{"compound": "NbRuSr2O6", "space_group": "I4/m, #87", "system": "-1% biaxial strain in the (001) plane", "method": "PBE", "volume per atom [Å^3/atom]": 12.7}
{"compound": "BiSbSeTe2", "space_group": "R3m", "system": "+1.2% uniaxial strain along [0001]", "method": "LDA", "volume per atom [Å^3/atom]": 30.5}
{"compound": "In3Ag2", "space_group": "C2/m, #12", "system": "at 0.5 GPa", "method": "vdW-DF-C09", "volume per atom [Å^3/atom]": 21.2}
{"compound": "zinc phosphide (Zn3P2)", "space_group": "Pn-3m, #224", "method": "PBE", "volume per atom [Å^3/atom]": 18.6, "measured": "Zn3P2 (P42/nmc): volume 18.59 Å³/atom (diffraction)"}